Calculated properties

Formula & Symmetry & Case & Functional & Result & experiment \\
\hline
KPaIr₂ & Fm3̄m & - & r²SCAN & formation energy 0.1 eV per atom & - \\
NiBe4Al & P63mc & interstitial H & r²SCAN & binding energy of one added H atom -1.21 eV; volume that one added H atom takes up 4.3 Å³; change of the cell's net moment with one H atom added 0.00 μB & - \\
kyanite (Al₂SiO₅) & P1̄ & - & r²SCAN & volume 9 Å³ per atom & volume = 9.13 Å³/atom (diffraction) \\
NaSrSb & P4/nmm & - & r²SCAN & volume 32 Å³ per atom & - \\
AlTaO₄ (aluminum orthotantalate) & Cmmm & - & r²SCAN+rVV10 & calculated band gap 2.4 eV & - \\
Tl₃SbO₃ & P2₁3 & - & HSE06 & calculated least direct gap 2.36 eV & - \\
LaMgPd₂ & Fm3̄m & (331) surface plane & r²SCAN & surface energy 0.9 J/m² & - \\
Si: silicon with 1 B added and 3 Si removed, in charge state −1, structure 183dfd & - & - & r²SCAN & energy from the start -2.61 eV & - \\
NbIr3 & Pm-3m & - & r²SCAN & volume 15 Å³ per atom & volume = 14.75 Å³/atom (diffraction) \\
PbBiO(PO₄) & C2/m & - & r²SCAN & volume 14 Å³ per atom & - \\
ScOF (scandium oxide fluoride) & Pbca & - & r²SCAN+rVV10 & energy above competing phases -21 meV/atom & - \\
Al2O2Te & Cmmm & - & r²SCAN & volume 25 Å³ per atom & - \\